Computed values

DFT-PBEsol predicts that Zr3Ti2Fe2Pd4Sn5 [P42/nmc] has a bulk modulus of 137 GPa.
r2SCAN+rVV10 gives monoclinic thallium yttrium gold sulfide (Tl2YAuS3) [C2/c] a bulk modulus of 47 GPa.
DFT (r2SCAN) gives TlCu3Ti2Se5 [Cmcm] a bulk modulus of 62 GPa.
r2SCAN+rVV10 gives tetragonal calcium cobalt bismuth nitride (Ca8CoBi3N3) [P4/mmm] a bulk modulus of 61 GPa.
r2SCAN+U predicts that monoclinic SrLaFeWO6 [P21/m] has a bulk modulus of 141 GPa.
r2SCAN+rVV10 predicts that zinc-blende LiI [F-43m] has a bulk modulus of 17 GPa. Measurements on LiI (rocksalt, Fm-3m) find a bulk modulus of 19.2 GPa (298 K, room-temperature data).
r2SCAN+U gives NaFe4In2SbO12 [R3] a bulk modulus of 182 GPa.
r2SCAN+rVV10 gives K3PtI [P-6m2] a bulk modulus of 16 GPa.
DFT (r2SCAN) gives hexagonal Co-Pd-Cu compound CoPd2Cu [P-6m2] a bulk modulus of 175 GPa.
r2SCAN+rVV10 predicts that orthorhombic GeSeS [I212121] has a bulk modulus of 25 GPa.
DFT (r2SCAN) predicts that hexagonal iron palladium germanide (Fe2Pd3Ge3) [P63/mcm] has a bulk modulus of 134 GPa.
r2SCAN+rVV10 predicts that orthorhombic calcium vanadium oxide (CaV2O6) [Cmce] has a bulk modulus of 32 GPa. As measured, CaV2O6 (C2/m) has a bulk modulus of 49.1 GPa (powder, high-pressure synchrotron X-ray diffraction).
DFT (r2SCAN) predicts that cubic lithium beryllium antimonide (LiBeSb) [F-43m] has a bulk modulus of 53 GPa.
DFT (r2SCAN) gives hexagonal lithium nickel molybdenum nitride (Li2NiMo3N6) [P6322] a bulk modulus of 202 GPa.
r2SCAN+U predicts that orthorhombic Ni3Fe2CrO7F [Imma] has a bulk modulus of 179 GPa.
DFT (r2SCAN) gives tetragonal calcium magnesium palladium silicide (Ca4MgPdSi2) [I4/mcm] a bulk modulus of 51 GPa.
DFT (r2SCAN) gives YZrFe3Al [P63mc] a bulk modulus of 104 GPa.
r2SCAN+U+rVV10 gives rhombohedral nickel molybdenum chloride (NiMoCl6) [R-3] a bulk modulus of 43 GPa.
r2SCAN+U predicts that gamma-LiFeO2 has a bulk modulus of 140 GPa. Measurements on LiFeO2 (disordered rock salt, Fm-3m) find a bulk modulus of 152.8 GPa (300 K, synchrotron powder XRD).
r2SCAN+rVV10 gives cubic cesium mercury sulfide (Cs2HgS) [Fm-3m] a bulk modulus of 20 GPa.
DFT (r2SCAN) gives tetragonal sodium strontium selenide (NaSr2Se) [P4/nmm] a bulk modulus of 19 GPa.
r2SCAN+U gives triclinic indium molybdenum oxide (In3MoO6) [P1] a bulk modulus of 150 GPa.
r2SCAN+rVV10 gives monoclinic Rb5K4Pt2C4I5 [C2] a bulk modulus of 23 GPa.
DFT (r2SCAN) predicts that orthorhombic Co-Zn compound CoZn [C2221] has a bulk modulus of 146 GPa.